AgIn2 (I4/mcm): theory against experiment

Lattice constant a: expt.: 6.869 Å (tetragonal); 6.883 Å (CuAl2 type); 6.87 Å (γ, CuAl2 type (C16)); 6.881 Å (diffraction) | calculated: PBE 7.431 Å
Band gap: expt.: 0 eV (C16, a metal, no gap) | calculated: rev-vdW-DF2 0.00 eV
Volume: expt.: 22.17 Å³/atom (diffraction) | calculated: PET-OMat-S (machine-learned potential) 25.39 Å³/atom; PBE 25.02 Å³/atom; rev-vdW-DF2 25.18 Å³/atom
Lattice constant c: expt.: 5.615 Å (CuAl2 type); 5.62 Å (X-ray diffraction) | calculated: PBE 5.438 Å